Simulation summary

MACE-MPA-0 (machine-learned potential) predicts that HfGeO<sub>4</sub> in Fmmm has a bulk modulus of 77 GPa. In experiments on HfGeO4 (I41/a), the bulk modulus is 242 GPa.
PBEsol gives Ga<sub>4</sub>Al<sub>4</sub>Si<sub>3</sub>GeO<sub>20</sub> in P1 (remark: doubtful: it includes the strain energy of another functional's geometry) a ΔE<sub>f</sub> of -2.46 eV per atom.
PBE+D3(BJ) predicts that a sheet of ordered Ta<sub>0.5</sub>Nb<sub>0.5</sub>S<sub>2</sub> in Cm (2 ML) has a DOS within ~0.2 eV of E<sub>F</sub> of 0.751 states/eV per atom.
PET-OMat-S (machine-learned potential) gives the (0 0 1) face of bcc Fe in Im-3m (9.8 Å thick film) a surface formation energy of 2.67 J m⁻². In experiments on Fe (Im-3m), the mean surface energy is 2.475 J/m² (extrapolated to 0 K, from the liquid's surface tension).